Calculated properties

optB88-vdW run on SbPO5 (C2/c), Cl-for-O substitution (Cl_O) (site 3 of 3), 1-in-20 replacement finished: calculated max. energy gap near EF = 2.210 eV, calculated energy separation between the highest filled and lowest empty states = 0.000 eV
HSE06 run on Cd3S2Se (P3m1), neutral Cd interstitial (Cd_i), simulation box of 36 atoms finished: calculated max. energy gap near EF = 1.060 eV
HSE06@PBE run on ordered Ge1.5Si1.5N4 (P-6), C-for-N substitution (C_N) (next to 3 Si), 1-in-16 replacement (remark: doubtful) finished: calculated max. energy gap near EF = 1.894 eV
HSE06 run on ordered Hg0.5Zn0.5S0.5Se0.5 (P3m1), neutral S interstitial (S_i), simulation box of 36 atoms finished: calculated max. energy gap near EF = 1.171 eV, calculated energy separation between the highest filled and lowest empty states = 1.171 eV
HSE06 run on ordered Mg0.25Cd0.5Zn0.25S (P3m1), neutral S-site vacancy (V_S) (next to 3 Cd and 1 Zn), simulation box of 32 atoms finished: calculated max. energy gap near EF = 2.209 eV, calculated energy separation between the highest filled and lowest empty states = 2.209 eV
PBEsol run on K2GeAs2 (C2/c) finished: calculated max. energy gap near EF = 0.808 eV, calculated energy separation between the highest filled and lowest empty states = 0.808 eV
vdW-DF run on Ti2HfBa3O9 (Pmm2), Pb-for-Ba substitution (Pb_Ba) (site 1 of 2), 1-in-6 replacement finished: calculated max. energy gap near EF = 2.325 eV, calculated energy separation between the highest filled and lowest empty states = 2.325 eV
HSE06 run on WS2, sheet finished: calculated max. energy gap near EF = 2.572 eV, calculated energy separation between the highest filled and lowest empty states = 2.572 eV
LDA run on ZnSiN2 (R3m), O-for-N substitution (O_N) (next to 3 Si and 1 Zn), 1-in-14 replacement finished: calculated max. energy gap near EF = 0.346 eV, calculated energy separation between the highest filled and lowest empty states = 0.000 eV
r2SCAN run on B1 LiF, Ag-for-Li substitution (Ag_Li), 1-in-16 replacement finished: calculated max. energy gap near EF = 4.673 eV, calculated energy separation between the highest filled and lowest empty states = 4.673 eV [experiment: undoped LiF (Fm-3m): band gap 13.6 eV (direct)]
HSE06@PBE run on Ge5HfN8 (Pm) finished: calculated max. energy gap near EF = 2.814 eV, calculated energy separation between the highest filled and lowest empty states = 2.814 eV
PBEsol0 run on Ba3SnS5 (I4/mcm) finished: calculated max. energy gap near EF = 3.399 eV, calculated energy separation between the highest filled and lowest empty states = 3.399 eV
r2SCAN run on Ga2InP3 (P3m1), neutral O interstitial (O_i), simulation box of 24 atoms finished: calculated max. energy gap near EF = 1.353 eV, calculated energy separation between the highest filled and lowest empty states = 1.353 eV
PBE run on AlGa2N3 (P3m1) finished: calculated max. energy gap near EF = 2.570 eV, calculated energy separation between the highest filled and lowest empty states = 2.570 eV [experiment: AlGa2N3 (alloy, P63mc): band gap 4.09 eV (film, photoluminescence peak)]
HSE03 run on Ga6P5As (Cm), neutral Ga-site vacancy (V_Ga) (site 3 of 6), simulation box of 36 atoms (remark: doubtful: the step to a band edge, which was taken from another method's bands, may not hold here) finished: calculated max. energy gap near EF = 0.365 eV, calculated energy separation between the highest filled and lowest empty states = 0.000 eV
r2SCAN run on RbCsTeSe4 (Cm) finished: calculated max. energy gap near EF = 1.261 eV, calculated energy separation between the highest filled and lowest empty states = 1.261 eV